Simulation summary

With DFT (r2SCAN), we obtain for the (010) surface of GaAl2N3 (Cc) (14.1 Å film) a theoretical band gap of 2.92 eV. When GaAl2N3 (alloy, P63mc) is measured, the band gap is 4.87 eV (film, optical transmittance and reflectance).